[MACE-MPA-0 (machine-learned potential)] DyNiSb (space group F-43m), (110) surface, 4.4 Å film: surface energy γ = 1.15 J/m^2
[DFT-r2SCAN] AuCoNi2Sn4 (space group P2/m): electronic DOS in a window of about ±0.4 eV centered on the Fermi energy = 0.474 states/eV per atom
[DFT-PBE] CuInO2 (space group R3m), (11-20) surface, 5.2 Å film: electron affinity (EA) = 4.50 eV
[DFT-r2SCAN] IrPtPd2Si4 (space group Pm), neutral vacancy on the Pd sublattice (V_Pd) (next to 2 Pd, 2 Pt and 6 Si), supercell size: 32 atoms, reference: pure elements: formation energy = 2.12 eV
[PET-OMat-S (machine-learned potential)] HfTiGe2 (space group Amm2): volume per atom = 17.6 Å³/atom
[rev-vdW-DF2] WHf2MoSe8 (space group Pmm2): electronic DOS in a window of about ±0.4 eV centered on the Fermi energy = 0.540 states/eV per atom, enthalpy of mixing ΔH_mix from the Pmm2 end members WMo3Se8 and WHf3Se8 = 51.51 meV atom⁻¹
[DFT-PBEsol] GeSiO4 (space group P21), (100) surface, 4.3 Å film: ionization potential = 8.37 eV
[optB88-vdW] rhombohedral tungsten disulfide, 2D sheet, N = 2 layers: calculated bandgap = 1.32 eV; vs lab value: WS2 (R3m): optical gap = 1.95 eV (film, 1 layer, 295 K, micro-photoluminescence peak)
[DFT-PBEsol] θ-alumina (space group C2/m), (110) slab, 11.4-Å-thick slab: electron affinity (EA) = 3.42 eV; vs lab value: Al2O3 (phase not stated): electron affinity = 1.92 eV
[DFT-PBEsol] NaPdPSe4 (space group Fmmm), neutral P-on-Pd antisite, 28-atom cell (remark: doubtful: the moment doesn't fit the electron count, so bands are partly filled on this k-mesh): calculated gap between the highest occupied and lowest unoccupied levels = 0.000 eV
[DFT-PBE] Fe2CoAu (space group Pmmm): E_f = 0.09 eV atom⁻¹
[DFT-r2SCAN] Si5C3Ge2 (space group Cm), neutral C vacancy (site 3 of 3), 30-atom cell: average outward breathing displacement of the defect's nearest neighbours = -0.259 Å, maximum host-atom displacement = 1.424 Å
[DFT-PBEsol] LiSnSb (space group Cmc21): unit-cell parameter a = 4.249 Å, unit-cell parameter b = 10.50 Å, unit-cell parameter c = 6.556 Å, mass density = 5.617 g/cc, average nearest-neighbor distance ⟨dNN⟩ = 2.945 Å, minimum nearest-neighbour distance = 2.932 Å
[DFT-PBE] cadmium bromide (CdBr2), neutral vacancy on the Cd sublattice (V_Cd) in a sheet, 36-atom supercell: ionization potential = 7.31 eV
[DFT (LDA)] In4Al4P4Sb3As (space group R3m), substitutional Pb impurity at the In site (Pb_In) (next to 3 P and 1 Sb), 1 in every 8 substituted (remark: doubtful: it includes the strain energy of another functional's geometry): substitution energy E_sub = 1.32 eV
[DFT-PBEsol] wolframite-type scandium tantalate: average distance d_avg from Sc to the 8 nearest atoms = 2.381 Å
[DFT-PBEsol] t-zirconia, (100) slab, 3.6-Å-thick slab: ionization potential = 6.16 eV
[DFT-r2SCAN] TiMoSe4 (space group P-6m2), substitutional Nb impurity at the Ti site (Nb_Ti), x_Nb = 25%: electronic DOS in a window of about ±0.4 eV centered on the Fermi energy = 0.331 states/eV per atom
[DFT-PBEsol] Cr3Te4 (space group C2/m), (110) surface, 11.2 Å film: electronic DOS in a window of about ±0.2 eV centered on the Fermi energy = 0.374 states/eV per atom, spin polarization near the Fermi level = 93.49 %, largest single-site spin moment (m_max) = 3.238 μB
[DFT (LDA)] WAsBr (space group P63mc) (remark: doubtful: it includes the strain energy of another functional's geometry): E_f = -0.16 eV atom⁻¹
[optB88-vdW] Ga2TeSe (space group P-6m2) (remark: doubtful: it includes the strain energy of another functional's geometry): E_f = -0.43 eV atom⁻¹
[DFT-PBE] InSc2N3 (space group P-3m1), (10-10) slab, 5.6-Å-thick slab: surface energy γ = 2.56 J/m^2
[DFT (LDA)] matlockite PbFCl (space group P4/nmm), (100) slab, 4.0-Å-thick slab: ionization potential = 7.12 eV
[DFT-PBE] GeSi4C (space group Cm): unit-cell parameter a = 12.12 Å, unit-cell parameter b = 3.595 Å, unit-cell parameter c = 5.173 Å
[revPBE] CaCo2P2 (space group I4/mmm), (100) slab, 3.9-Å-thick slab: vacuum work function = 4.19 eV
[DFT-r2SCAN] zinc-blende AlAs (space group F-43m): volume per atom = 22.9 Å³/atom; vs lab value: volume = 22.67 Å³/atom (diffraction)
[DFT-r2SCAN] zinc blende scandium nitride, substitutional Al impurity at the Sc site (Al_Sc), 1 in every 16 substituted: unit-cell parameter a = 4.841 Å, average distance from the dopant site to its 4 nearest neighbors = 1.948 Å, atomic volume change ΔΩ/Ω0 = -1.909 %
[DFT-PBE] ferroelectric lithium tantalate (space group R3c), (11-20) slab, 10.4-Å-thick slab: electron affinity (EA) = 3.17 eV
[SevenNet-l3i5+D3(BJ) (machine-learned potential)] YScF6 (space group C2): volume per atom = 18.8 Å³/atom
[MACE-MPA-0+D3(BJ) (machine-learned potential)] AgInI4 (space group P2/m), sheet, 1 layer: E_f = -0.63 eV atom⁻¹
[HSEsol] hexagonal lithium iodate, neutral interstitial F atom (F_i), 30-atom supercell: calculated largest eigenvalue gap in the neighborhood of the Fermi level = 3.989 eV, calculated gap between the highest occupied and lowest unoccupied levels = 0.000 eV, net μ_spin per cell = 0.998 μB, largest single-site spin moment (m_max) = 0.121 μB; vs lab value: undoped LiIO3 (P63): band gap = 4.0 eV (298 K)
[DFT-PBEsol] wurtzite aluminum nitride, neutral interstitial Li atom (Li_i), 36-atom supercell (remark: doubtful): net μ_spin per cell = 0.048 μB, largest single-site spin moment (m_max) = 0.001 μB